[DFT (LDA)] tungsten aluminum oxide WAlO4 in C2/m, No. 12: calculated minimum vertical band gap = 1.080 eV
[optB86b-vdW] ordered CdI1.5Cl1.5 in C2, No. 5: calculated minimum vertical band gap = 2.424 eV
[DFT-HSE06] ordered AlAs0.2Sb0.8 in R3m, No. 160: calculated minimum vertical band gap = 1.067 eV, harmonic average of the effective mass of holes over crystal directions = 0.215 m₀
[DFT-HSE06] chalcopyrite zinc tin antimonide, biaxially strained by -0.75% in the (110) plane: calculated minimum vertical band gap = 0.522 eV, strain energy E_s = 1.113 meV/atom, direction-averaged in-plane stress σ_ip (positive for tension) = -0.759 GPa; vs experiment: unstrained ZnSnSb2 (chalcopyrite, I-42d): band gap = 0.4 eV
[DFT-r2SCAN] MgGaScSe2Te2 in C2, No. 5, constrained to the MgGaAlSe2Te2 lattice: calculated minimum vertical band gap = 1.795 eV
[optB86b-vdW] ordered Al0.5In0.5GaS2Se in P1, No. 1: calculated minimum vertical band gap = 0.793 eV
[TPSSh] hexagonal Na3Sb in P63/mmc: calculated minimum vertical band gap = 1.052 eV; vs experiment: band gap = 1.1 eV (hexagonal, Na3As type, n-type)
[GW (G0W0 from HSE06)] zinc hafnium nitride ZnHfN2 in I-42d, No. 122, +2.4% equibiaxial strain in (001), other strain components zero: calculated minimum vertical band gap = 3.992 eV
[DFT-HSE06] lead cadmium sulfide Pb2CdS3 in Immm, No. 71, +4.5% equibiaxial strain in (001), other strain components zero: calculated minimum vertical band gap = 1.771 eV, strain energy E_s = 39.52 meV/atom, direction-averaged in-plane stress σ_ip (positive for tension) = 5.198 GPa
[r²SCAN+SOC] ordered In0.2Ga0.2Al0.6P in Imm2, No. 44: calculated minimum vertical band gap = 1.859 eV
[DFT (LDA)] SiP in C2/m, +1.5% uniaxial strain along [010]: calculated minimum vertical band gap = 0.802 eV; vs experiment: unstrained SiP (Cmc21): band gap = 1.71 eV
[M05-2X] CsRbK2ZnSb2 in R3m, on the lattice of CsRbK2ZnAs2: calculated minimum vertical band gap = 3.585 eV